First-principles data

We ran DFT (r2SCAN) on monoclinic MgCo7O8 (Cm) and found that its net spin moment is 0.19 μB/atom.
We ran vdW-DF-cx on orthorhombic CoPd2Ni3 (Amm2) and found that its net spin moment is 0.75 μB/atom.
We ran DFT (r2SCAN) on tetragonal LaNdCuO4 (I4mm) and found that its net spin moment is 0.40 μB/atom.
We ran revPBE on RuV2NbO8 (Cmmm) and found that its net spin moment is 0.08 μB/atom.
We ran r2SCAN+rVV10 on tetragonal LaMnPS (P4/nmm) (under 8 GPa pressure) and found that its net spin moment is 0.47 μB/atom.
We ran DFT (PBE) on L10 PtFe (P4/mmm) (-4.5% biaxial strain in the (110) plane) (remark: not the ground state) and found that its net spin moment is 0.00 μB/atom. In experiments on unstrained PtFe (P4/mmm), the net moment is 1.7 μB/atom.
When trigonal SnReSe4 (P-3m1) (under 1.5 GPa pressure) is calculated with rev-vdW-DF2, the net spin moment is 0.15 μB/atom.
When tetragonal NiPd (P4/nmm) is calculated with DFT (PBE), the net spin moment is 0.50 μB/atom.